Task: estimate the DSH result for ordered Ge0.375Si0.625 (I-42m, tetragonal).
Answer: computed largest gap near E_F 1.044 eV and computed HOMO-LUMO energy gap ΔE_HL 1.044 eV

Q: What does r2SCAN meta-GGA give for aluminum on the magnesium site in MgBeZn2O4 (I-42m, tetragonal) (1 out of 4)?
A: The computed largest gap near E_F is 2.617 eV and the computed HOMO-LUMO energy gap ΔE_HL is 0.000 eV.

Q: What does DFT-LDA give for indium on the silicon site (site 2 of 5) in SnSi5C6 (Cm, monoclinic) (1 out of 15)?
A: The computed largest gap near E_F is 2.096 eV and the computed HOMO-LUMO energy gap ΔE_HL is 0.000 eV.

Experiment gives Ga0.75Al0.25As (alloy, F-43m) a band gap of 1.81 eV (film, 300 K, direct, reflectivity).
Task: estimate the HSE06 hybrid DFT result for ordered Ga0.75Al0.25As (R3m, rhombohedral).
Answer: computed largest gap near E_F 1.546 eV and computed HOMO-LUMO energy gap ΔE_HL 1.546 eV

In experiments on undoped SiO2 (phase not stated), the band gap is 9.0 eV (300 K).
Q: What does r2SCAN meta-GGA give for Nb substituting for Si in SiO2 (P6322) (1 in 12) (remark: doubtful: the cell's symmetry or starting geometry may have kept it from a lower structure)?
A: The computed largest gap near E_F is 4.547 eV and the computed HOMO-LUMO energy gap ΔE_HL is 0.000 eV.

Q: What does M06-HF give for Rb substituting for Cs (next to 1 Cl and 5 I) in Cs4ClI3 (Cmmm) (1 in 16)?
A: The computed largest gap near E_F is 9.157 eV and the computed HOMO-LUMO energy gap ΔE_HL is 9.157 eV.

As measured, Sb2Te3 (R-3m) has a band gap of 0.3 eV (rhombohedral).
Task: estimate the M08-SO result for rhombohedral diantimony tritelluride.
Answer: computed largest gap near E_F 2.040 eV and computed HOMO-LUMO energy gap ΔE_HL 2.040 eV

Q: What does r2SCAN0 give for S substituting for O (site 3 of 3) in La3BiO3 (C2/m) (16.7% S)?
A: The computed largest gap near E_F is 1.667 eV and the computed HOMO-LUMO energy gap ΔE_HL is 1.667 eV.

Task: estimate the HSE06 hybrid DFT result for lutetium on the lanthanum site in LaCN2F (Cmcm, orthorhombic) (1 out of 6).
Answer: computed largest gap near E_F 3.975 eV and computed HOMO-LUMO energy gap ΔE_HL 3.975 eV

Task: estimate the HSE06 hybrid DFT result for Sn3Br2I4 (P-3m1, trigonal).
Answer: computed largest gap near E_F 2.264 eV and computed HOMO-LUMO energy gap ΔE_HL 2.264 eV

Measurements on Mg0.5Zn0.5O (alloy, P63mc) find a band gap of 4.5 eV (film).
Q: What does HSE06 hybrid DFT give for ordered Mg0.5Zn0.5O (Cmmm, orthorhombic)?
A: The computed largest gap near E_F is 3.691 eV and the computed HOMO-LUMO energy gap ΔE_HL is 3.691 eV.

Task: estimate the sX-LDA result for Si substituting for Al in Rb2LiAlF6 (P-3m1) (1 in 6).
Answer: computed largest gap near E_F 8.924 eV, net spin magnetization integrated over the cell 1 Bohr magnetons and largest on-site spin moment 0.016 Bohr magnetons

Q: What does HSE06 hybrid DFT give for Na2CdGeSe4 (I-4, tetragonal)?
A: The computed largest gap near E_F is 2.563 eV and the computed HOMO-LUMO energy gap ΔE_HL is 2.563 eV.

Q: What does HSE06 hybrid DFT give for a neutral K vacancy in CsKO (C2/m) (36-atom cell)?
A: The computed largest gap near E_F is 1.416 eV, the computed HOMO-LUMO energy gap ΔE_HL is 0.134 eV, the net spin magnetization integrated over the cell is 1 Bohr magnetons and the largest on-site spin moment is 0.436 Bohr magnetons.

As measured, undoped TeO3 (VF3-type rhombohedral (phase I, beta-TeO3), R-3c) has a band gap of 3.25 eV (powder).
Q: What does optB88-vdW give for beryllium on the tellurium site in β-tellurium(VI) oxide (1 out of 8)?
A: The computed largest gap near E_F is 0.909 eV and the computed HOMO-LUMO energy gap ΔE_HL is 0.033 eV.

Q: What does MGGAC give for carbon on the nitrogen site (site 5 of 7) in Al5B2N7 (R3m, rhombohedral) (x_C = 14.3%)?
A: The computed largest gap near E_F is 1.501 eV and the computed HOMO-LUMO energy gap ΔE_HL is 0.000 eV.

Task: estimate the vdW-DF2 result for chlorine on the sulfur site (next to 3 Mg and 1 Zn) in MgZn2S3 (P63mc, hexagonal) (x_Cl = 4.17%).
Answer: computed largest gap near E_F 2.350 eV and computed HOMO-LUMO energy gap ΔE_HL 0.000 eV

When undoped Cu2SiS3 (Cc) is measured, the band gap is 2.56 eV (powder).
Q: What does r2SCAN+rVV10 give for palladium on the copper site in Cu2SiS3 (Cmc21, orthorhombic) (1 out of 12) (remark: doubtful)?
A: The computed largest gap near E_F is 1.153 eV.

Task: estimate the HSE12 result for Cu2HgBr3I (P1, triclinic).
Answer: computed largest gap near E_F 2.051 eV and computed HOMO-LUMO energy gap ΔE_HL 2.051 eV

Q: What does r2SCAN+rVV10 give for nickel on the zinc site in LiNbO3-type zinc metagermanate (R3c, rhombohedral) (1 out of 8)?
A: The computed largest gap near E_F is 1.898 eV and the computed HOMO-LUMO energy gap ΔE_HL is 1.898 eV.

Q: What does HSE06 hybrid DFT give for a neutral vacancy on the indium sublattice (site 3 of 5) in ordered In0.625Ga0.375P (Cm, monoclinic) (32-site supercell)?
A: The computed largest gap near E_F is 1.293 eV and the computed HOMO-LUMO energy gap ΔE_HL is 0.000 eV.

When undoped In2S3 (beta, tetragonal, I41/amd) is measured, the band gap is 2.0 eV (single crystal, optical absorption).
Task: estimate the r2SCANh result for Au substituting for In in In2S3 (R-3c) (1 in 12).
Answer: computed largest gap near E_F 1.381 eV and computed HOMO-LUMO energy gap ΔE_HL 1.381 eV

Task: estimate the HSE06 hybrid DFT result for neutral gallium on the indium site in InGaB2N4 (I-42m, tetragonal) (72-site supercell).
Answer: computed largest gap near E_F 3.439 eV and computed HOMO-LUMO energy gap ΔE_HL 3.439 eV

Task: estimate the GW (G0W0 from PBEsol) result for PbCd5S3Te3 (Cm, monoclinic).
Answer: computed largest gap near E_F 1.527 eV and computed HOMO-LUMO energy gap ΔE_HL 1.527 eV

Q: What does HSE06+D3(BJ) give for sulfur on the oxygen site (site 2 of 3) in Mg2CdSn3O6 (P1, triclinic) (1 out of 12)?
A: The computed largest gap near E_F is 2.401 eV and the computed HOMO-LUMO energy gap ΔE_HL is 2.401 eV.

Measurements on undoped ZnGeN2 (orthorhombic, Pna21) find a band gap of 3.3 eV.
Q: What does HSE06 hybrid DFT give for silicon on the nitrogen site (site 1 of 2) in beta-NaFeO2-type zinc germanium dinitride (1 out of 16)?
A: The computed largest gap near E_F is 1.287 eV, the computed HOMO-LUMO energy gap ΔE_HL is 1.287 eV, the net spin magnetization integrated over the cell is 1 Bohr magnetons and the largest on-site spin moment is 0.256 Bohr magnetons.

Q: What does HSE06+D3(BJ) give for a neutral vacancy on the selenium sublattice in BSeS (P-1, triclinic) (36-site supercell)?
A: The computed largest gap near E_F is 2.679 eV and the computed HOMO-LUMO energy gap ΔE_HL is 2.679 eV.

Task: estimate the HSE06 hybrid DFT result for GaAl6BN8 (F-43m).
Answer: computed largest gap near E_F 4.505 eV and computed HOMO-LUMO energy gap ΔE_HL 4.505 eV

Task: estimate the DFT (PBEsol) result for ScInGa2N4 (R-3m, rhombohedral).
Answer: computed largest gap near E_F 1.295 eV and computed HOMO-LUMO energy gap ΔE_HL 1.295 eV

Task: estimate the rev-vdW-DF2 result for antimony on the sulfur site in In2S2Te (I41md, tetragonal) (1 out of 12).
Answer: computed largest gap near E_F 1.054 eV and computed HOMO-LUMO energy gap ΔE_HL 0.000 eV

Q: What does DFT (PBEsol) give for indium on the cadmium site (site 5 of 5) in Cd5Zn5S8Te2 (P1, triclinic) (1 out of 10) (remark: doubtful: it relaxed to a cell whose proportions differ from the given one's by over 8%)?
A: The computed largest gap near E_F is 0.401 eV and the computed HOMO-LUMO energy gap ΔE_HL is 0.000 eV.

In experiments on undoped LaTaN2O (C2/m), the band gap is 1.99 eV (powder, diffuse reflectance).
Q: What does HSE06 hybrid DFT give for zirconium on the lanthanum site (8-fold site) in LaTaN2O (Pmc21, orthorhombic) (1 out of 8)?
A: The computed largest gap near E_F is 1.837 eV and the computed HOMO-LUMO energy gap ΔE_HL is 0.000 eV.